DFT results

With r2SCAN meta-GGA, we obtain for monoclinic tin(II) orthophosphate (Sn₃(PO₄)₂) (space group P2₁/c, no. 14) a volume of 17 Å³/atom. Experiment gives Sn3(PO4)2 (P21/c) a volume of 16.85 Å³/atom (diffraction).

With r2SCAN+rVV10, we obtain for trigonal MgCa₂BaSi₂O₈ (space group P3̄, no. 147) a volume of 12 Å³/atom. Experimentally, it has a volume of 12.38 Å³/atom (diffraction).